Calculated properties

B2 NiGa
functional: vdW-DF2
volume per atom: 13.8 Å3/atom
experiment: volume = 12.02 Å³/atom (diffraction)

SrRuO3 (space group I4/mcm)
functional: PW91
net spin moment: 0.35 Bohr magnetons per atom
experiment: SrRuO3 (Pnma): net moment = 0.324 μB/atom (roughly, extrapolated to 0 K, by SQUID magnetometry, on a single crystal)

PbMgSeTe (space group No. 156)
functional: GGA-PBEsol
average electron effective mass: 0.40 m_e

FeSi (iron monosilicide) (space group No. 194), started as NiAs type
functional: GGA-PBEsol
volume per atom: 11.1 Å3/atom

Zn2SnGeO6 (space group No. 146)
functional: GGA-PBE
reciprocal of the direction-averaged inverse hole effective mass: 2.453 m_e

CdHg4S5 (space group No. 160)
functional: GGA-PBEsol
volume per atom: 25.2 Å3/atom

GaAlN2 (space group No. 156)
functional: optB86b-vdW
volume per atom: 11.1 Å3/atom

Pb2AsTaO6 (space group No. 25)
functional: GGA-PBEsol
calculated bandgap: 0.00 eV